DFT results

Task: estimate the PBEsol on HSE06 bands + spin-orbit coupling result for ordered Ga₀.₂₅Al₀.₇₅N in Cm ((001) plane strained biaxially by -1.5%).
Answer: one-third of the trace of the electron mobility tensor at 300 K 810.4 cm²/(V s), electron mobility (strain-plane average, 300 K) 766.9 cm²/(V s), electron mobility μ⊥ (perpendicular to the strained plane, T = 300 K) 897.6 cm²/(V s), μp at 300 K (isotropic average) 51.94 cm²/(V s), average μh in the strain plane at 300 K 59.07 cm²/(V s) and μh (300 K, perpendicular to the strained plane) 37.68 cm²/(V s)
In the lab, Ga0.25Al0.75N (alloy, P63mc) shows an electron mobility of 26 cm²/(V s) (film, doped, 5.6e+18 carriers per cm³, 295 K, Hall mobility, Hall effect).

Q: What does PBEsol on HSE06 bands + spin-orbit coupling give for RbSbSn in P3m1?
A: The one-third of the trace of the electron mobility tensor at 300 K is 2276 cm²/(V s), the 300 K electron mobility parallel to the basal plane is 2511 cm²/(V s), the electron mobility along the c axis at 300 K is 1805 cm²/(V s), the μp at 300 K (isotropic average) is 444.4 cm²/(V s), the μh in the basal plane at 300 K is 294.4 cm²/(V s) and the μh along c at 300 K is 744.3 cm²/(V s).

Q: What does PBEsol on HSE06 bands + spin-orbit coupling give for Ge₂Si in I4₁/amd ((110) plane strained biaxially by +2%) (remark: doubtful)?
A: The one-third of the trace of the electron mobility tensor at 300 K is 2027 cm²/(V s), the electron mobility (strain-plane average, 300 K) is 2797 cm²/(V s), the electron mobility μ⊥ (perpendicular to the strained plane, T = 300 K) is 488.2 cm²/(V s) and the μh (300 K, perpendicular to the strained plane) is 26340 cm²/(V s).

Q: What does PBEsol on HSE06 bands + spin-orbit coupling give for GeSi₂ in P3̄m1 (remark: doubtful)?
A: The one-third of the trace of the electron mobility tensor at 300 K is 1297 cm²/(V s), the 300 K electron mobility parallel to the basal plane is 1318 cm²/(V s), the electron mobility along the c axis at 300 K is 1254 cm²/(V s), the electron mobility (strain-plane average, 300 K) is 1318 cm²/(V s), the electron mobility μ⊥ (perpendicular to the strained plane, T = 300 K) is 1254 cm²/(V s) and the μp at 300 K (isotropic average) is 1292 cm²/(V s).

Task: estimate the PBEsol on HSE06 bands + spin-orbit coupling result for AlAsInSb in Pmm2.
Answer: one-third of the trace of the electron mobility tensor at 300 K 3721 cm²/(V s), electron mobility (strain-plane average, 300 K) 3860 cm²/(V s), electron mobility μ⊥ (perpendicular to the strained plane, T = 300 K) 3445 cm²/(V s), μp at 300 K (isotropic average) 656.2 cm²/(V s), average μh in the strain plane at 300 K 338.4 cm²/(V s) and μh (300 K, perpendicular to the strained plane) 1292 cm²/(V s)

Q: What does PBEsol on HSE06 bands + spin-orbit coupling give for C₃InNSi₃ in Pm?
A: The one-third of the trace of the electron mobility tensor at 300 K is 382.3 cm²/(V s) and the μp at 300 K (isotropic average) is 56.19 cm²/(V s).

Task: estimate the PBEsol on HSE06 bands + spin-orbit coupling result for InAlN2 in P3m1.
Answer: one-third of the trace of the electron mobility tensor at 300 K 835.6 cm²/(V s), 300 K electron mobility parallel to the basal plane 863.8 cm²/(V s), electron mobility along the c axis at 300 K 779.3 cm²/(V s), electron mobility μe in the loading direction at T = 300 K 779.3 cm²/(V s), electron mobility μe at 300 K averaged over directions normal to the stress axis 863.8 cm²/(V s) and μp at 300 K (isotropic average) 32.63 cm²/(V s)

Task: estimate the PBEsol on HSE06 bands + spin-orbit coupling result for ordered Ge₀.₅Si₀.₅C in R3m (sheared by +2.4% between the [11̄00] and [0001] axes) (remark: doubtful).
Answer: one-third of the trace of the electron mobility tensor at 300 K 898.0 cm²/(V s) and μp at 300 K (isotropic average) 330.4 cm²/(V s)

Task: estimate the PBEsol on HSE06 bands + spin-orbit coupling result for BInP₂ in Pmc2₁.
Answer: one-third of the trace of the electron mobility tensor at 300 K 185.2 cm²/(V s) and μp at 300 K (isotropic average) 317.7 cm²/(V s)

Task: estimate the PBEsol on HSE06 bands + spin-orbit coupling result for ordered Cd₀.₅Zn₀.₅Se in R3m ((0001) plane strained biaxially by -2%).
Answer: one-third of the trace of the electron mobility tensor at 300 K 780.9 cm²/(V s), electron mobility (strain-plane average, 300 K) 756.0 cm²/(V s), electron mobility μ⊥ (perpendicular to the strained plane, T = 300 K) 830.8 cm²/(V s), μp at 300 K (isotropic average) 84.40 cm²/(V s), average μh in the strain plane at 300 K 109.9 cm²/(V s) and μh (300 K, perpendicular to the strained plane) 33.41 cm²/(V s)

Task: estimate the PBEsol on HSE06 bands + spin-orbit coupling result for As₂Ca₂CsK in P4mm.
Answer: one-third of the trace of the electron mobility tensor at 300 K 105.1 cm²/(V s), 300 K electron mobility parallel to the basal plane 108.2 cm²/(V s) and electron mobility along the c axis at 300 K 99.03 cm²/(V s)

Q: What does PBEsol on HSE06 bands + spin-orbit coupling give for STeW in R3m (pressurized to 3 GPa)?
A: The one-third of the trace of the electron mobility tensor at 300 K is 479.3 cm²/(V s), the 300 K electron mobility parallel to the basal plane is 496.0 cm²/(V s), the electron mobility along the c axis at 300 K is 445.9 cm²/(V s), the μp at 300 K (isotropic average) is 224.4 cm²/(V s), the μh in the basal plane at 300 K is 279.3 cm²/(V s) and the μh along c at 300 K is 114.7 cm²/(V s).

Q: What does PBEsol on HSE06 bands + spin-orbit coupling give for ZnAlPSe in R3m?
A: The one-third of the trace of the electron mobility tensor at 300 K is 199.1 cm²/(V s), the 300 K electron mobility parallel to the basal plane is 197.1 cm²/(V s), the electron mobility along the c axis at 300 K is 202.9 cm²/(V s), the electron mobility (strain-plane average, 300 K) is 197.1 cm²/(V s), the electron mobility μ⊥ (perpendicular to the strained plane, T = 300 K) is 202.9 cm²/(V s) and the μp at 300 K (isotropic average) is 91.71 cm²/(V s).

Task: estimate the PBEsol on HSE06 bands + spin-orbit coupling result for Al2PSb in P-4m2 (+2% biaxial strain in the (110) plane).
Answer: one-third of the trace of the electron mobility tensor at 300 K 658.4 cm²/(V s), electron mobility (strain-plane average, 300 K) 735.7 cm²/(V s), electron mobility μ⊥ (perpendicular to the strained plane, T = 300 K) 503.7 cm²/(V s), μp at 300 K (isotropic average) 732.9 cm²/(V s) and μh (300 K, perpendicular to the strained plane) 961.4 cm²/(V s)

Q: What does PBEsol on HSE06 bands + spin-orbit coupling give for Ga₂InN₃ in I4̄m2 (-1.5% [001] uniaxial strain)?
A: The one-third of the trace of the electron mobility tensor at 300 K is 2293 cm²/(V s), the electron mobility μe in the loading direction at T = 300 K is 2398 cm²/(V s), the electron mobility μe at 300 K averaged over directions normal to the stress axis is 2240 cm²/(V s), the μp at 300 K (isotropic average) is 95.16 cm²/(V s), the hole mobility parallel to the applied stress at 300 K is 85.73 cm²/(V s) and the average hole mobility perpendicular to the stress at 300 K is 99.88 cm²/(V s).
When Ga2InN3 (alloy, P63mc) is measured, the electron mobility is 65 cm²/(V s) (film, doped, 300 nm, 1.7e+19 carriers per cm³, along c, 295 K, Hall mobility, mid-infrared optical Hall effect).

Task: estimate the PBEsol on HSE06 bands + spin-orbit coupling result for Ga₂N₄SnZn in I4̄.
Answer: one-third of the trace of the electron mobility tensor at 300 K 1749 cm²/(V s), 300 K electron mobility parallel to the basal plane 1759 cm²/(V s), electron mobility along the c axis at 300 K 1730 cm²/(V s), μp at 300 K (isotropic average) 70.55 cm²/(V s), μh in the basal plane at 300 K 69.74 cm²/(V s) and μh along c at 300 K 72.18 cm²/(V s)